formula	space group	system	method	calculated E_gap [eV]	experiment
Hf3S3Te2Se	P31m	sheet, 2 layers	LDA (VWN)	0.00	-
monoclinic ordered AlAs0.5P0.25Sb0.25	Pm	-	GW (G₀W₀@PBEsol)	1.26	-
rhombohedral Zr3C2	R-3c	-	vdW-DF-C09	0.00	-
ferroelectric LiNbO3	R3c	-	HSE06@PBE	5.46	optical gap 3.8 eV (single crystal, approximate, absorption edge at 330 nm)
SiO2	-	(110) film, about 12 Å thick	DFT (PBE)	3.88	-
monoclinic Cs2HfS3	P21/m	(010) slab, 7.7 Å thick	HSE06@PBE	3.62	-
SnSiGe2	I-42d	(110) surface, 8.4 Å film, hydrogen-capped	DFT (PBE)	1.02	-
orthorhombic In2AlN3	Cmc21	(100) slab, 15.3 Å thick	HSE06@PBE	1.89	-
rock-salt aluminium arsenide	-	(001) slab, 5.2 Å thick	DFT (PBEsol)	0.00	bulk AlAs (zincblende): band gap 2.23 eV (indirect, X valley)
trigonal GaBP2	P3m1	(11-20) slab, 5.2 Å thick	SCAN	0.23	-
zinc-blende TlBi	-	(110) slab, 19.4 Å thick	DFT (r2SCAN)	0.00	-
orthorhombic ordered Cd0.5Zn0.5Se	Pmn21	-	hybrid DFT (HSE06)	1.71	Cd0.5Zn0.5Se (alloy, F-43m): band gap 2.1 eV (experimental value quoted from Adachi's 2009 compilation)
trigonal ordered Mg0.5Zn0.5O	P3m1	-	HSE06@PBE	3.47	Mg0.5Zn0.5O (alloy): band gap 4.5 eV (film, metastable solid solution)
TiSi3C4	P3m1	(11-20) surface, 7.8 Å film	DFT (PBEsol)	0.74	-
rhombohedral ordered GaTe0.5Se0.5	R3m	-	HSE06@PBE	1.02	GaTe0.5Se0.5 (alloy, monoclinic, C2/m): band gap 1.8 eV (nanostructure, photoluminescence)
cubic trisilver phosphate	P-43n	-	hybrid DFT (HSE06)	1.78	-